DFT results

1. Au12Zn3Cu (space group Im-3m), -2.4% biaxial strain in the (001) plane: GGA-PBEsol energy relative to the unstrained cell 4.898 meV/atom, mean in-plane stress, positive in tension -2.483 GPa
2. Ge₂N₂O (space group Cmc2₁), uniaxial strain ∥ [010]: +2%: LDA volume 13.5 Å³/atom; vs lab value: unstrained Ge2N2O (Cmc21): volume 13.68 Å³/atom (diffraction)
3. Ni2C (space group P42/mnm): MACE-MPA-0 (machine-learned potential) formation energy 0.17 eV/atom
4. C₈CoFeMg₆ (space group P-1): HSE (remark: doubtful) volume 11.7 Å³/atom
5. Fe₂Mn₆Pd (space group C2/m): GGA-PBEsol (remark: not the ground state; doubtful) density 9.207 g/cm³, mean distance to the nearest neighbour 2.409 Å, lattice constant a 7.913 Å, lattice constant b 3.492 Å, lattice constant c 7.567 Å, β of the conventional cell 109.1 °
6. elpasolite AgBiBr₆Cs₂, (001) in-plane biaxial strain of +1.2%: SCAN mean electron effective mass 0.29 m_e
7. AgAl₃CuY₃Zn (space group P-6), cell parameters taken from Mg₃Y₃AgCuZn: mBEEF density of states within about 0.2 eV of the Fermi level 0.481 states/eV per atom
8. Cd₂MgO₅Zn₂ (space group Cm): r²SCAN mean electron effective mass 0.18 m_e